First-principles data

At the DFT-PBEsol level, AgIn5Te8 [C2] shows a lattice constant a of 8.785 Å, a lattice constant b of 12.37 Å, a lattice constant c of 8.802 Å, a density of 5.910 g/cm³, a mean distance to the nearest neighbour of 2.780 Å and a β of the conventional cell of 90.21 °. According to DFT-r2SCAN, a sheet of Sb4S3Se3 (-1% biaxial strain in its plane) (remark: doubtful) has an ionization potential of 5.67 eV. At the DFT (LDA) level, LaTaO4 [Pmn21] (remark: doubtful: it includes the strain energy of another functional's geometry) shows a formation energy of -3.33 eV/atom. When ZnSiO3 (C2/c) is measured, the volume is 11.05 Å³/atom (diffraction). At the PBE+rVV10L level, ilmenite-type ZnSiO3 [R-3] shows a volume of 9.2 Å³/atom. According to HSE06@PBE, TaNbO5 [Pmc21] (-1.5% uniaxial strain along [010]) has a calculated band gap of 4.56 eV. According to DFT-PBE, RbBr3 [I4/mmm] has a calculated band gap of 0.00 eV. According to HSE06@PBE, Mg3CdN2I2 [Cmm2] (remark: doubtful: the step to a band edge, which was taken from another method's bands, may not hold here) has a calculated smallest direct gap of 1.794 eV. At the MACE-MPA-0+D3(BJ) (machine-learned potential) level, LaBiAl2O6 [R32] shows a volume of 11.0 Å³/atom. At the DFT-PBEsol level, K2NaCl3 [P-3m1] ((0001) plane strained biaxially by -1.2%) shows a calculated smallest direct gap of 4.862 eV. At the HSE06@PBE level, ordered Al0.25Ga0.75P [P-43m] ((001) plane strained biaxially by +2.4%) shows a calculated band gap of 1.89 eV. At the SevenNet-l3i5 (machine-learned potential) level, AuInSeTe [P3m1] (remark: without LO-TO splitting) shows a highest zone-center phonon of 180 cm-1. At the PBE+D3(BJ) level, BPO4 [I222] (ε_[100] = +1.5%, uniaxial) shows a longest distance from B to its first shell of neighbours of 1.516 Å and a mean transverse strain of 0.003 %.